Computed values

Calculations on Sr5O3 in P4/nmm with r2SCAN yield a cell volume per atom of 28.2 Å³ per atom.
Calculations on ordered Sb₂Se₂.₅S₀.₅ in P2₁/m, #11 with r2SCAN+rVV10 yield a cell volume per atom of 27.5 Å³ per atom.
With r2SCAN+rVV10, we obtain for WHgI₆ in P-1, #2 a cell volume per atom of 36.2 Å³ per atom.
With r2SCAN, we obtain for OsPaY in Pnma, #62 a cell volume per atom of 23.6 Å³ per atom.
With r2SCAN, we obtain for Ta₂NdRbO₆ in P4mm, #99 a cell volume per atom of 16.7 Å³ per atom.
Calculations on ZnCr₂Ge in C2/m, #12 with r2SCAN yield a cell volume per atom of 15.2 Å³ per atom.
With r2SCAN, we obtain for BeGeN₂ in Pmc2₁, #26 a cell volume per atom of 9.2 Å³ per atom.
Calculations on Au₂PbO₅ in P-1, #2 with r2SCAN+rVV10 yield a cell volume per atom of 15.7 Å³ per atom.
With HSE06, we obtain for Cr₃O₅ in C2/c, #15 a cell volume per atom of 9.8 Å³ per atom.
In the lab, B2O3 (P3121) shows a volume of 9.05 Å³/atom (diffraction). With r2SCAN0, we obtain for B₂O₃ in Pbcn, #60 a cell volume per atom of 7.3 Å³ per atom.
With r2SCAN, we obtain for Zn₂FeEr in P-1, #2 a cell volume per atom of 17.4 Å³ per atom.
Calculations on Ba6Lu4O10(O2)3 in P-1 with r2SCAN yield a cell volume per atom of 16.5 Å³ per atom.
Calculations on NbGaO₃ in C2/m, #12 with r2SCAN yield a cell volume per atom of 14.4 Å³ per atom.
With r2SCAN+U, we obtain for MoCoNi₂O₆ in P-1, #2 a cell volume per atom of 10.2 Å³ per atom.
Calculations on La₂PNSe₄ in P2₁, #4 with r2SCAN+rVV10 yield a cell volume per atom of 23.6 Å³ per atom.
Calculations on BiB₂Se₆ in P2/c, #13 with r2SCAN+rVV10 yield a cell volume per atom of 28.7 Å³ per atom.
Calculations on Pd₁₃Ni₃ in Amm2, #38 with r2SCAN yield a cell volume per atom of 14.3 Å³ per atom.
Calculations on SrBiMnFeO5 in P4/nmm with r2SCAN yield a cell volume per atom of 13.1 Å³ per atom.
Calculations on GeBAsO₆ in Cc, #9 with r2SCAN yield a cell volume per atom of 11.3 Å³ per atom.
With r2SCAN+U, we obtain for ZrNiMgO₄ in P2/c, #13 a cell volume per atom of 10.8 Å³ per atom.
With r2SCAN, we obtain for Ti4GeN2 in Cmcm a cell volume per atom of 12.3 Å³ per atom.
Calculations on Sr₃P₂Se₈ in P1, #1 with r2SCAN yield a cell volume per atom of 30.4 Å³ per atom.
Calculations on Ni12Ga7GeAs4 in P-6m2 with r2SCAN yield a cell volume per atom of 13.9 Å³ per atom.
With r2SCAN+U, we obtain for Fe3InGaO6 in P1 a cell volume per atom of 12.1 Å³ per atom.